The (100) facet of AgNiIn (I4mm) (thickness t = 7.9 Å) was studied in DFT (r2SCAN), where its work function equals 4.22 eV.
The (11-20) facet of NiAs-type chromium monotelluride (P6_3/mmc) (thickness t = 6.1 Å) was studied in hybrid DFT (HSE06) (remark: doubtful: this k-mesh is coarse for a metal), where its work function equals 4.46 eV.
Within DFT (PBE), the (11-20) facet of In2NSb (R3m) (thickness t = 5.8 Å) (remark: doubtful) is found to have a work function of 4.32 eV.
The (100) facet of TiVGe2Si2 (C2) (thickness t = 8.3 Å) was studied in DFT (LDA), where its work function equals 4.52 eV.
Within DFT (LDA), the (010) facet of Fe2CoNi (Cm) (thickness t = 7.5 Å) is found to have a work function of 4.18 eV.
Within DFT (PBEsol), the (100) facet of rutile vanadium dioxide (P4_2/mnm) (thickness t = 9.2 Å) is found to have a work function of 5.70 eV. In experiments on VO2 (P21/c), the work function is 4.81 eV.
Within DFT (PBEsol), the (110) surface of KFe2S3 (Cmcm) (20.0 Å film) (remark: doubtful) is found to have a work function of 3.79 eV.
Within optB88-vdW, the (111) facet of L12 Pt3Zn (thickness t = 8.9 Å) is found to have a work function of 5.33 eV.
Within DFT (PBEsol), the (11-20) facet of CoAuTl2Al2 (R-3m) (thickness t = 6.3 Å) is found to have a work function of 4.02 eV.
Within DFT (r2SCAN), a (0001) film of Co (about 8 Å thick, with Pd for the outermost Co) is found to have a work function of 4.75 eV.
The (0001) surface of trigonal Te (P3121) (8.0 Å film) was studied in WC, where its work function equals 4.55 eV. When Te (P3121) is measured, the work function is 4.72 eV.
Within DFT (PBE), the (010) facet of ZrTi2N3 (Immm) (thickness t = 8.8 Å) is found to have a work function of 2.61 eV.
The (100) facet of C54 titanium digermanide (thickness t = 6.3 Å) was studied in DFT (LDA), where its work function equals 4.28 eV.
The (100) facet of Ti2BC (P2_1/m) (thickness t = 13.1 Å) was studied in DFT (LDA), where its work function equals 3.50 eV.
Within RPBE+D3, the (110) surface of AlSb (F-43m) (6.5 Å film) (remark: doubtful) is found to have a work function of 4.65 eV. When it is measured, the work function is 4.86 eV (single crystal, (110) face, 300 K).
Within DFT (LDA), a (001) film of molybdenum disilicide (ca. 8 Å thick, outermost silicon exchanged for germanium) is found to have a work function of 4.65 eV.
The (11-20) surface of Ta6C2N (P312) (8.1 Å film) was studied in DFT (PBE) (remark: doubtful: the cell's symmetry or starting geometry may have kept it from a lower structure), where its work function equals 3.75 eV.
A (001) film of CoPt (about 9 Å thick ({10-10} on the underlying hexagonal axes), with Si for the outermost Pt) was studied in DFT (PBE), where its work function equals 5.00 eV.
Within DFT (LDA), the (100) facet of In2Ga3N2As3 (Imm2) (thickness t = 3.9 Å) is found to have a work function of 4.68 eV.
Within AM05, the (110) facet of NbRu2Al (P4/mmm) (thickness t = 4.4 Å) is found to have a work function of 4.53 eV.
The (10-10) facet of C14 Be2V (thickness t = 7.5 Å) was studied in DFT (PBEsol), where its work function equals 4.20 eV.
Within PW91, the (111) surface of L12 PtNi3 (Pm-3m) (8.4 Å film) is found to have a work function of 4.97 eV.
The (100) facet of TaW5 (P2/m) (thickness t = 5.5 Å) was studied in DFT (LDA), where its work function equals 4.46 eV.
The (10-10) facet of delafossite silver indium oxide (thickness t = 5.8 Å) was studied in DFT (PBE), where its work function equals 5.59 eV.
The (10-10) surface of C14 Mg2Y (P63/mmc) (15.6 Å film) was studied in DFT (r2SCAN), where its work function equals 3.41 eV.
The (100) facet of PtNiGeSi (P2_1) (thickness t = 4.9 Å) was studied in DFT (PBEsol), where its work function equals 4.76 eV.
Within DFT (LDA), the (0001) facet of TiGe (P6_3/mmc) (thickness t = 15.2 Å) is found to have a work function of 4.65 eV.
The (101) facet of dimanganese boride (I4/mcm) (thickness t = 8.0 Å) was studied in DFT (r2SCAN) (remark: doubtful), where its work function equals 4.54 eV.
The (110) facet of CoCu3 (P4/mmm) (thickness t = 3.5 Å) was studied in DFT (PBEsol), where its work function equals 4.78 eV.
The (0001) facet of Ru3Ga (P6_3/mmc) (thickness t = 4.3 Å) was studied in DFT (PBEsol), where its work function equals 4.90 eV.
The (100) facet of VWN2 (Imm2) (thickness t = 9.8 Å) was studied in r2SCAN+SOC, where its work function equals 4.55 eV.
Within r2SCAN+rVV10, the (001) surface of bcc Fe (Im-3m) (15.6 Å film) is found to have a work function of 3.88 eV. As measured, it has a work function of 4.67 eV ((001) face).